BaYAgTe3 (Cmcm): theory against experiment

### Volume
| source | value | notes |
|---|---|---|
| r2SCAN meta-GGA | 32.8 Å³/atom | calculated |
| rMS-RPBEl | 33.29 Å³/atom | calculated |
| optB86b-vdW | 31.59 Å³/atom | calculated |
| DFT-LDA | 29.95 Å³/atom | calculated |
| DFT (PBE) | 32.86 Å³/atom | calculated |
| DFT (PBEsol) | 30.93 Å³/atom | calculated |
| HSEsol | 31.29 Å³/atom | calculated |
| BLYP | 35.43 Å³/atom | calculated |
| PET-OMat-S (machine-learned potential) | 33.07 Å³/atom | calculated |
| r2SCAN+SOC | 32.79 Å³/atom | calculated |
| HSE06 hybrid DFT | 32.59 Å³/atom | calculated |
| HSE06+D3 | 30.25 Å³/atom | calculated |
| PET-OMAD-S+D3(BJ) (machine-learned potential) | 29.27 Å³/atom | calculated |
| r2SCAN+rVV10 | 32.05 Å³/atom | calculated |
| experiment | 31.42 Å³/atom | diffraction |